crystal; space group; case; theory; remark; result; experimental value
BiFO3S; P2_1/m; -; N12; -; energy of formation -1.57 eV per atom; -
LaCuTe (lanthanum copper telluride); P-6m2; -; r²SCAN+rVV10; -; energy of formation -0.91 eV per atom; -
ordered Rb0.5Li0.5HI2; I222; -; GGA-PBEsol; -; "transverse speed of sound in a polycrystal 1.114 km/s; elastic Debye temperature 115.3 K"; -
Cu-In compound Cu2In; C2/c; (010)-plane biaxial strain: +2.4%; HSE; -; lowest optical phonon at the zone centre (negative if imaginary) 44.33 cm⁻¹; -
MgO6Sc2Si; R3; -; r²SCAN; without LO-TO splitting; top optical phonon 726 cm⁻¹; -
scheelite-type CaMoO4; I41/a; +0.5% biaxial strain in the (110) plane; HSE; -; volume 13.2 Å³ per atom; unstrained CaMoO4 (I41/a): volume = 12.98 Å³/atom (diffraction)
La-Co-Rh compound LaCoRh; Imma; -; PET-OMat-S (machine-learned potential); not the ground state; volume 17.6 Å³ per atom; -
PdCu4As (palladium copper arsenide); F-43m; -; r²SCAN; -; lowest optical phonon at the zone centre (negative if imaginary) -59.67 cm⁻¹; -
HRb3Te; Pm-3m; -; GGA-PBEsol; -; volume 33.9 Å³ per atom; -
KGaSe2 (potassium gallium selenide); C2/c; (001)-plane biaxial strain: +2.4%; r²SCAN; -; static permittivity 8.2; -
W5MoN6; P-6m2; -; MACE-MPA-0 (machine-learned potential); -; volume 9.9 Å³ per atom; -
CrB-type BTa; -; +1.5% strain along [001], no Poisson relaxation; r²SCAN; -; calculated band gap 0.00 eV; unstrained BTa (Cmcm): band gap = 0 eV (a metal, no gap)
CaFS; C2/m; -; SOGGA; without LO-TO splitting; top optical phonon 523 cm⁻¹; -
Y-Co-Ni-In compound Y2CoNiIn4; Amm2; -; r²SCAN; -; mean distance from Co to its 9 nearest neighbours 2.805 Å; -
SrMgTe2 (strontium magnesium telluride); R-3m; -; r²SCAN; -; "density 4.807 g/cm³; mean distance to the nearest neighbour 3.103 Å; lattice constant a 4.464 Å; lattice constant c 22.04 Å; mean distance from the Mg site to its 6 nearest neighbours 3.035 Å"; -
V2Se (vanadium selenide); P4/nmm; constrained to the V2Te lattice; HSE06+D3(BJ); -; calculated band gap 0.00 eV; -